orthorhombic TeSeO4 [Ima2] was studied in hybrid DFT (HSE06), where its V/N equals 16.2 A^3/atom. Experiment gives TeSeO4 (P1) a volume of 15.14 Å³/atom (diffraction).
Within TASK, rhombohedral BiAlSe3 [R3m] is found to have a conduction-band effective mass of 0.34 m₀.
SrCO3 [R3m] (-1.5% uniaxial strain along [0001]) was studied in SevenNet-0 (machine-learned potential), where its total energy per atom referenced to zero strain equals 0.433 meV atom⁻¹ and its tension-positive uniaxial stress equals -0.696 GPa.
Nb4WCN4 [P-6m2] was studied in HSE12s+SOC, where its theoretical bandgap equals 0.00 eV.
Within hybrid DFT (HSE06), orthorhombic Pb3CdTe4 [Pmmm] (+2% equibiaxial strain in (001), other strain components zero) is found to have a theoretical E_g^dir of 1.160 eV, a total energy per atom referenced to zero strain of 7.945 meV atom⁻¹ and a direction-averaged in-plane stress σ_ip (positive for tension) of 1.849 GPa.
Within optB88-vdW, cubic In4BiSb3 [P-43m] (remark: without LO-TO splitting) is found to have a maximum zone-center phonon frequency (no LO-TO splitting) of 158 cm-1.
wurtzite aluminum arsenide [P6_3mc] (-1.2% [0001] uniaxial strain) was studied in PET-OMat-S (machine-learned potential), where its V/N equals 23.4 A^3/atom. Experiment gives unstrained AlAs (F-43m) a volume of 22.67 Å³/atom (diffraction).
NbS2 [R-3m] was studied in r2SCAN+rVV10, where its density of states within about 0.2 eV of the Fermi energy equals 0.614 states/eV per atom and its mean Fermi velocity ⟨v_F⟩ equals 4.402 10⁵ m/s.
monoclinic Cs4SiGeS6 [Cm] (at 4 GPa) was studied in PET-MAD-S 1.6+D3(BJ) (machine-learned potential), where its wavenumber of the lowest-lying optical phonon at the Brillouin zone centre (negative if imaginary) equals 15.61 cm-1.
orthorhombic VWIrPt [Pmmm] was studied in hybrid DFT (HSE06), where its wavenumber of the lowest-lying optical phonon at the Brillouin zone centre (negative if imaginary) equals 90.42 cm-1.
Within DFT (r2SCAN), hexagonal CsZnP [P6_3/mmc] is found to have a theoretical bandgap of 0.69 eV.
Ti3WAl4 [C2/m] was studied in DFT (LDA), where its density of states within about 0.2 eV of the Fermi energy equals 0.719 states/eV per atom.
Within DD-RSH-CAM, beta-NbNO is found to have a theoretical bandgap of 2.93 eV. As measured, NbNO (P21/c) has an optical gap of 2.1 eV (at an unstated temperature, on a film).
In2BNP2 [Cm] was studied in DFT (r2SCAN), where its wavenumber of the lowest-lying optical phonon at the Brillouin zone centre (negative if imaginary) equals 77.97 cm-1.
orthorhombic MgY2O4 [Imma] was studied in BEEF-vdW, where its conduction-band effective mass equals 0.43 m₀.
Within AM05, NaAg4Cl5 [I4/mmm] (remark: doubtful: it includes the strain energy of another functional's geometry) is found to have a formation energy from the elements of -0.61 eV/atom.